Calculated properties

Q: What does r2SCAN+rVV10 give for C4H9NO2S (P-1, triclinic)?
A: The volume is 8.4 Å³/atom.
When C4H9NO2S (P-1) is measured, the volume is 8.90 Å³/atom (275 K, diffraction).

Task: estimate the r2SCAN+U+rVV10 result for Br9 Cr2 K3 Na1 (P-3m1, trigonal).
Answer: nearest neighbours (Cr–Br) 2.51 Å, nearest neighbours (Na–Br) 2.78 Å and nearest neighbours (K–Br) 3.68 Å

Task: estimate the r2SCAN shifted to the HSE06 gap+SOC result for Li2YNpO6 (R-3).
Answer: refractive index at 589 nm (across c) 2.18 and refractive index at 589 nm (along c) 2.12

Q: What does r2SCAN give for PrOF (R-3m)?
A: The electrons per atom (filled shells, Pr 5d) is 1.1, the band centre from the valence band top (filled shells, Pr 5d) is -2.27 eV, the electrons per atom (filled shells, O 2p) is 4.9, the band centre from the valence band top (filled shells, O 2p) is -1.03 eV, the electrons per atom (filled shells, F 2p) is 5.6 and the band centre from the valence band top (filled shells, F 2p) is -3.81 eV.

Task: estimate the r2SCAN result for Ca2 Rh2 Sr3 (C2/m, monoclinic).
Answer: states at the Fermi level per eV per atom of its element (Sr 4d) 0.47, states at the Fermi level per eV per atom of its element (Ca 3d) 0.29 and states at the Fermi level per eV per atom of its element (Rh 4d) 0.23

Task: estimate the r2SCAN result for C1 Ge2 La2 Ru2 (C2/m, monoclinic).
Answer: field gradient Vzz (La) 5.83 ×10²¹ V/m², field gradient's asymmetry (La) 0.04, quadrupole coupling size (La) 29.1 MHz, highest NQR line (La) 6.23 MHz, field gradient Vzz (Ru) 1.98 ×10²¹ V/m² and field gradient's asymmetry (Ru) 0.96

Q: What does r2SCAN give for Ca5 Pd1 Zn4 (P4/mmm, tetragonal)?
A: The mean Bader basin volume (Ca) is 15.0 Å³, the mean Bader basin volume (Pd) is 31.9 Å³ and the mean Bader basin volume (Zn) is 32.5 Å³.

Q: What does r2SCAN+U+rVV10 give for Br5 Co1 Cs1 Cu1 (P-1, triclinic)?
A: The mean Bader charge (Cs) is 0.85 e, the mean Bader charge (Cu) is 0.85 e, the mean Bader charge (Co) is 1.08 e and the mean Bader charge (Br) is -0.55 e.

Task: estimate the r2SCAN result for Co1 Dy1 Ge1 (Pnma, orthorhombic).
Answer: electrons per atom (filled shells, Ge 4p) 3.2 and band centre from the Fermi level (filled shells, Ge 4p) -2.91 eV

Task: estimate the r2SCAN result for Y3Rh (Pnma).
Answer: log moment slope with log volume 0.78 and hydrostatic bulk modulus 57.2 GPa

Task: estimate the r2SCAN result for Cs2 Mo15 S19 (R-3c, rhombohedral).
Answer: formation energy -0.89 eV/atom

Q: What does r2SCAN+U+rVV10 shifted to the HSE06 gap give for Cl6 Mn1 Pb1 V1 (P-31c, trigonal)?
A: The onset of direct absorption at 1 per μm is 3.54 eV, the computed onset above band gap is 0.12 eV, the onset of direct absorption at 10 per μm is 3.85 eV, the direct absorption at 589 nm is 0.00 per μm and the efficiency of an ideal solar cell 0.5 μm thick by direct absorption is 1.1 %.

Task: estimate the r2SCAN result for Cu1 S2 Ta1 (P63mc, hexagonal).
Answer: bulk over shear modulus 2.04, longitudinal sound speed 5.32 km/s, transverse sound speed 2.90 km/s, mean sound speed 3.23 km/s, Debye temperature 381 K and minimum lattice thermal conductivity 0.97 W/(m K)

Task: estimate the r2SCAN+rVV10 result for Ag1 Sb2 Se3 Te1 (R-3m, rhombohedral).
Answer: states at the Fermi level per eV per atom of its element (Ag 4d) 0.13, states at the Fermi level per eV per atom of its element (Sb 5s) 0.25, states at the Fermi level per eV per atom of its element (Sb 5p) 0.033, states at the Fermi level per eV per atom of its element (Te 5s) 0.006, states at the Fermi level per eV per atom of its element (Te 5p) 0.77 and states at the Fermi level per eV per atom of its element (Se 4p) 0.47

Task: estimate the r2SCAN result for Ba2Cu2AlF11 (P32).
Answer: magnetic moment 0.00 μB/atom

Q: What does r2SCAN+U give for In1 Mg1 Mo1 O4 (Imma, orthorhombic)?
A: The mean Bader basin volume (Mg) is 5.6 Å³, the mean Bader basin volume (In) is 11.2 Å³, the mean Bader basin volume (Mo) is 12.2 Å³ and the mean Bader basin volume (O) is 14.6 Å³.

Q: What does r2SCAN give for Ge2 Nb3 Ti3 (R32, rhombohedral)?
A: The field gradient Vzz (Ti) is -0.77 ×10²¹ V/m², the field gradient's asymmetry (Ti) is 0.54, the quadrupole coupling size (Ti) is 4.61 MHz, the highest NQR line (Ti) is 0.958 MHz, the field gradient Vzz (Nb) is 11.5 ×10²¹ V/m² and the field gradient's asymmetry (Nb) is 0.06.

Task: estimate the r2SCAN result for Pd2In2Bi (P4/mbm).
Answer: colour CIELAB (L*) 88, colour CIELAB (a*) -3, colour CIELAB (b*) 5 and colour CIELAB (C*) 5

Q: What does r2SCAN+rVV10 give for Br6 K2 Po1 (P21/c, monoclinic)?
A: The mean Bader basin volume (K) is 22.1 Å³, the mean Bader basin volume (Po) is 20.6 Å³ and the mean Bader basin volume (Br) is 39.9 Å³.

Task: estimate the r2SCAN result for Au2 Rh1 Zn4 (I4/mmm, tetragonal).
Answer: formation energy -0.23 eV/atom

Task: estimate the r2SCAN+U result for Fe2 O5 Sr2 (Fmmm, orthorhombic).
Answer: bulk over shear modulus 2.25, longitudinal sound speed 6.26 km/s, transverse sound speed 3.31 km/s, mean sound speed 3.70 km/s, Debye temperature 461 K and minimum lattice thermal conductivity 1.3 W/(m K)

Task: estimate the r2SCAN result for Al1 Sr6 Zn2 (Immm, orthorhombic).
Answer: magnetic moment 0.01 μB/atom

Task: estimate the r2SCAN result for Al2 C1 N1 V4 (P-3m1, trigonal).
Answer: electrons per atom (filled shells, N 2p) 4.1 and band centre from the Fermi level (filled shells, N 2p) -6.61 eV

Task: estimate the r2SCAN result for Ge2 Mg1 Th1 (I4/mmm, tetragonal).
Answer: mean Bader basin volume (Th) 23.9 Å³, mean Bader basin volume (Mg) 6.7 Å³ and mean Bader basin volume (Ge) 30.2 Å³

Q: What does r2SCAN+rVV10 shifted to the HSE06 gap give for Se4 Sn1 Zn2 (P-42m, tetragonal)?
A: The computed onset above band gap is 0.18 eV, the onset of direct absorption at 10 per μm is 2.72 eV, the direct absorption at 589 nm is 4.8 per μm and the efficiency of an ideal solar cell 0.5 μm thick by direct absorption is 28.8 %.

Q: What does r2SCAN give for Ca1 Cs4 Np3 O12 (Im-3m, cubic)?
A: The energy above hull is 30 meV/atom, the cohesive energy is 5.44 eV/atom, the density is 7.25 g/cm³ and the formation energy with spin-orbit coupling is -2.869 eV/atom.

Q: What does HSE06 give for barium squarate (BaC4O4) (I4/mcm, tetragonal)?
A: The computed least direct gap is 4.26 eV and the computed band gap with spin-orbit coupling is 4.15 eV.

Q: What does HSE06 give for Ca3 N6 Pu1 Th2 (C2/m, monoclinic)?
A: The computed least direct gap is 1.94 eV.

Task: estimate the r2SCAN+rVV10 result for BaLaTe4 (C2/m).
Answer: band centre from the Fermi level (filled shells, Te 5s) -10.26 eV, electrons per atom (filled shells, Te 5p) 4.6 and band centre from the Fermi level (filled shells, Te 5p) -1.82 eV

Q: What does r2SCAN+SOC give for Cs2RbAu3 (P4/mmm)?
A: The valence spin splitting is 0.00 meV, the valence spin splitting coefficient α is 0.00 eV Å, the conduction spin splitting is 0.00 meV and the conduction spin splitting coefficient α is 0.00 eV Å.

Task: estimate the r2SCAN result for Ga2 Pt1 Sr1 (Cmcm, orthorhombic).
Answer: width of hyperbolic range 0.00 eV and mean interband ε2 from 800 to 2500 nm 31

Q: What does r2SCAN+rVV10 give for GeSiAsP (P3m1)?
A: The computed least direct gap is 1.40 eV.